First-principles data

Q: What does HSE06 give for In₂BiSbS₆ (space group #31) (+0.75% isotropic strain within the (100) plane)?
A: The mean atomic volume is 25.2 Å³ per atom.

Q: What does DD-r2SCANH give for double perovskite Ba₂MgMoO₆?
A: The computed minimum vertical band gap is 4.246 eV.
In experiments on it, the band gap is 2.7 eV (powder, diffuse reflectance).

Task: estimate the HSE06 result for TaNb₆Ag (space group #200).
Answer: bulk modulus B_0 183 GPa

Task: estimate the MACE-MPA-0 (machine-learned potential) result for Ti₃HfAl₈ (space group #156).
Answer: bulk modulus B_0 139 GPa

Task: estimate the Stillinger-Weber (force field) result for Zn₅S₂SeTe₂ (space group #160).
Answer: bulk modulus B_0 95 GPa

Task: estimate the LDA result for indium bismuthide (InBi) (space group #129).
Answer: mean atomic volume 28.6 Å³ per atom
Measurements on InBi (P4/nmm) find a volume of 29.88 Å³/atom (diffraction).

Q: What does LDA give for Ti2HfMo2 (space group R-3m) (remark: doubtful: it includes the strain energy of another functional's geometry)?
A: The enthalpy of formation is -0.09 eV atom⁻¹.

Task: estimate the PBEsol result for CaCuGeSi₂ (space group #107) (with the lattice vectors of CaPtGeSi₂).
Answer: DOS near E_F (about ±0.2 eV) 0.218 states/eV per atom, direction-averaged ω_p 5.424 eV, Drude plasma frequency for light polarized in the basal plane 6.395 eV, Drude plasma energy ħω_p along the c axis 2.539 eV, (ρλ)_avg over directions 18.12 10⁻¹⁶ Ω m² and ρ_0λ within the basal plane 13.59 10⁻¹⁶ Ω m²

Task: estimate the PET-MAD-S 1.6 (machine-learned potential) result for Sc₃Tl₂InS₆ (space group #12).
Answer: enthalpy of formation -1.60 eV atom⁻¹

Task: estimate the rMS-RPBEl result for NbMo₂Si₆ (space group #21).
Answer: DOS near E_F (about ±0.2 eV) 0.273 states/eV per atom

Q: What does MACE-MPA-0 (machine-learned potential) give for KSr₂SbO (space group #123)?
A: The mean atomic volume is 27.4 Å³ per atom.

Task: estimate the HSE06 result for Mg₂ZnN₂ (space group #139) (pressure: 8 GPa).
Answer: computed minimum vertical band gap 1.266 eV

Task: estimate the PBEsol result for Rb₂K₂SrCa₃Sb₄ (space group #42) (remark: doubtful: two programs disagree under PBEsol).
Answer: harmonic mean of the directional hole effective masses 1.060 m0

Task: estimate the PET-MAD-S 1.6 (machine-learned potential) result for ullmannite-type IrBiSe.
Answer: enthalpy of formation -0.32 eV atom⁻¹

Q: What does r2SCAN+D3(BJ) give for InS (space group Fm-3m)?
A: The computed energy gap is 0.00 eV.
As measured, InS (orthorhombic, Pnnm) has a band gap of 1.9 eV.

Task: estimate the rSCAN result for NbMoPt₆ (space group #187).
Answer: computed energy gap 0.00 eV

Task: estimate the r2SCAN+D3(BJ) result for titanium difluoride (TiF₂) (space group #160).
Answer: lowest zone-center optical phonon frequency (negative if imaginary) 314.7 1/cm

Task: estimate the r2SCAN result for RbMg₃ZnPAs₂ (space group #25).
Answer: computed minimum vertical band gap 1.510 eV

Task: estimate the PET-MAD-S 1.6 (machine-learned potential) result for B₄PAsSb₂ (space group #25) (pressure: 4 GPa).
Answer: lowest zone-center optical phonon frequency (negative if imaginary) 113.3 1/cm

Task: estimate the MACE-MPA-0 (machine-learned potential) result for NiZnGe (space group #129).
Answer: enthalpy of formation -0.19 eV atom⁻¹

Q: What does LDA give for MgIr₃ (space group #44) (pressure: 6 GPa)?
A: The mean atomic volume is 13.7 Å³ per atom.

Q: What does HSE06 give for Ga₃Al₂N₄Sb (space group #160) (remark: doubtful)?
A: The DOS near E_F (about ±0.2 eV) is 0.086 states/eV per atom.

Q: What does RS-DDH give for Cd₂SeTe (space group #122) (pressure: 1 GPa)?
A: The computed energy gap is 1.48 eV.

Task: estimate the PBEsol result for TiAg₂In (space group #99).
Answer: (ρλ)_avg over directions 11.24 10⁻¹⁶ Ω m², ρ_0λ within the basal plane 10.42 10⁻¹⁶ Ω m², ρ_0λ along c 13.32 10⁻¹⁶ Ω m², Poisson's ratio ν_H in the Hill approximation 0.349, polycrystalline longitudinal sound velocity 4.252 km s⁻¹ and aggregate shear-wave velocity V_S 2.047 km s⁻¹

Q: What does PBEsol give for HfTi₃Mo₂Pt₂ (space group #107) (+2.4% (110) biaxial strain, out-of-plane dimension fixed) (remark: without LO-TO splitting)?
A: The top zone-centre optical mode is 275 1/cm.

Q: What does HSE06 give for InAlBi₂ (space group #115) (with the lattice vectors of InAlSb₂)?
A: The computed energy gap is 0.00 eV.

Task: estimate the LDA result for PbBrI (space group #166).
Answer: lowest zone-center optical phonon frequency (negative if imaginary) 18.29 1/cm

Task: estimate the MACE-MPA-0 (machine-learned potential) result for Pt3Al (space group Pm-3m) (-2.25% uniaxial strain along [111], other dimensions held) (remark: without LO-TO splitting).
Answer: top zone-centre optical mode 218 1/cm

Task: estimate the BLYP result for BaSr (space group #221).
Answer: mean atomic volume 56.1 Å³ per atom

Q: What does PBEsol give for AgZnSbO4 (space group I-4) (remark: without LO-TO splitting)?
A: The top zone-centre optical mode is 706 1/cm.

Task: estimate the PBEsol result for CsClI6 (space group R-3m).
Answer: density 4.373 g/cm³, mean nearest-neighbor separation 2.910 Å, lattice constant a 11.49 Å, c-axis lattice parameter 9.262 Å and average first-shell bond length around the I site 2.744 Å

Task: estimate the LDA result for dinickel germanide (Ni₂Ge) (space group #194) (-2% isotropic strain within the (0001) plane).
Answer: mean atomic volume 10.9 Å³ per atom